{"formula": "Ga3N2P", "sg": "P3m1, trigonal", "case": "substitutional silicon on the gallium site (site 3 of 6), 1 in every 18 substituted", "xc": "MACE-MPA-0 (machine-learned potential)", "substitution energy [eV]": -0.24}
{"formula": "LaAlTe3", "sg": "I-4m2", "case": "(100) surface, 6.6 Å film", "xc": "PBEsol", "surface energy [J/m²]": 0.55}
{"formula": "GaSe (gallium selenide)", "sg": "P-6m2, hexagonal", "case": "freestanding sheet, 2-layer slab", "xc": "r2SCAN+D3(BJ)", "ionization potential [eV]": 5.72, "experiment": "GaSe (P-6m2): ionisation energy 5.4 eV (ultraviolet photoemission in ultrahigh vacuum)"}
{"formula": "MgB2 (magnesium diboride)", "sg": "Cmmm, orthorhombic", "xc": "LDA", "volume [Å³ per atom]": 9.2, "experiment": "MgB2 (P6/mmm): volume 9.68 Å³/atom (diffraction)"}
{"formula": "Ga3B4As7", "sg": "Cm, monoclinic", "case": "neutral arsenic-site vacancy (site 5 of 7), supercell of 42 atoms", "xc": "PBEsol+D3(BJ)", "remark": "doubtful: the moment doesn't fit the electron count, so bands are partly filled on this k-mesh", "net spin moment of the cell [μB]": 0.672, "largest spin moment on one atom [μB]": 0.103}
{"formula": "TaP (tantalum phosphide)", "sg": "I41md, tetragonal", "case": "(110) face, 7.1 Å thick film", "xc": "PBEsol", "remark": "doubtful: it includes the strain energy of another functional's geometry", "surface energy [J/m²]": 2.63}
{"formula": "SnPbTe2", "sg": "R-3m, rhombohedral", "case": "substitutional selenium on the tellurium site, 1 in every 14 substituted", "xc": "PBEsol", "calculated gap between filled and empty levels [eV]": 0.196}
{"formula": "PdAl2", "case": "slab cut parallel to the (111) plane, approximately 14 Å thick, with Sc on the outermost Al sites", "xc": "rev-vdW-DF2", "work function [eV]": 3.02}
{"formula": "Ga8Se5S3", "case": "sheet", "xc": "PBE", "mean distance to the nearest neighbour [Å]": 2.428, "height between the outermost atoms [Å]": 4.939, "lattice constant a [Å]": 3.757, "lattice constant b [Å]": 12.99, "mean distance from Ga to its 4 nearest neighbours [Å]": 2.459}
{"formula": "SnSi7", "sg": "P-43m, cubic", "xc": "PBE", "density [g/cm³]": 2.956, "mean distance to the nearest neighbour [Å]": 2.415, "lattice constant a [Å]": 5.616, "mean distance from Si to its 4 nearest neighbours [Å]": 2.418, "mean distance from Sn to its 4 nearest neighbours [Å]": 2.547}
{"formula": "Sn4Se5S3", "sg": "Cm, monoclinic", "case": "neutral sulfur-on-tin antisite (next to 1 S and 5 Se), supercell of 24 atoms", "xc": "r2SCAN", "calculated widest gap near the Fermi level [eV]": 0.777, "calculated gap between filled and empty levels [eV]": 0.777}
{"formula": "W2MoN3", "sg": "P-6m2", "case": "neutral C interstitial, 24-atom cell", "xc": "LDA", "largest shift of a host atom [Å]": 0.517}